HfTaC2 in R-3m; revPBE; atomic volume: 11.9 Å³/atom
InP in Pa-3; HSEsol; calculated E_g^dir: 0.260 eV; vs expt.: InP (zincblende, F-43m): band gap = 1.34 eV (300 K, direct)
TaMo3Se8 in P-6m2, -0.8% biaxial strain in the (0001) plane; PBE+D3(BJ); a: 3.291 Å; theoretical density: 7.671 g/cm^3; average nearest-neighbor distance: 2.540 Å; distance from selenium to the closest atom in its first coordination shell: 2.530 Å; longest Se–neighbour distance in the first coordination sphere: 2.570 Å; strain perpendicular to the (0001) plane: 0.224 %
21R-SiC; DFT (PBEsol); formation energy: -0.28 eV atom⁻¹; vs expt.: SiC (F-43m): formation enthalpy = -73.1 kJ/mol (give or take 0.033, at 298 K)
In2TeS in Fmmm, at 2 GPa; DFT (PBEsol); atomic volume: 25.9 Å³/atom
HfZrN2 in P4/mmm; DFT (PBEsol); atomic volume: 11.6 Å³/atom
KLiNb2O6 in C2, +1.6% biaxial strain in the (001) plane; DFT (r2SCAN) (remark: doubtful); hole effective mass (harmonic mean over directions): 1.944 m_0
MnFe2Co3 in Cmmm; DFT (LDA) (remark: doubtful); DOS within ~0.2 eV of E_F: 0.549 states/eV per atom; spin polarization P close to the Fermi level: -1.89 %
WNb3S7Se in P3m1; PBE+D3(BJ); theoretical density: 5.673 g/cm^3; average nearest-neighbor distance: 2.460 Å; a: 3.276 Å; unit-cell parameter c: 24.13 Å; mean Nb-site bond distance (CN = 6): 2.478 Å
Hf3Zr3N4 in C2/m, +3% uniaxial strain along [001], other dimensions held; DFT (PBE); DOS within ~0.2 eV of E_F: 0.417 states/eV per atom; strain-induced change in total energy: 13.85 meV atom⁻¹; uniaxial stress (tension positive): 10.21 GPa
GaAl2B2N5 in R3m, -1.2% uniaxial strain along [0001]; DFT (r2SCAN); calculated E_g^dir: 4.091 eV
LiCuSb in P63mc; DFT (PBEsol); incompressibility: 60 GPa
Sr2NbPbO6 in P4/mmm; DFT (LDA); theoretical density: 6.745 g/cm^3; average nearest-neighbor distance: 2.180 Å; a: 4.116 Å; unit-cell parameter c: 8.303 Å; mean Pb-site bond distance (CN = 6): 2.125 Å
NbP in I41md, +1.5% biaxial strain in the (001) plane; PET-OMat-S (machine-learned potential); strain-induced change in total energy: 7.792 meV atom⁻¹; average in-plane normal stress (+ tensile, − compressive): 5.064 GPa
Mg2SnCdSe4 in P4/mmm; MACE-MPA-0 (machine-learned potential); minimum optical phonon frequency ω_min at the Γ point (imaginary modes negative): 33.47 1/cm
CsTlF3 in Fm-3m, -0.8% biaxial strain in the (110) plane; DFT (PBEsol); atomic volume: 21.0 Å³/atom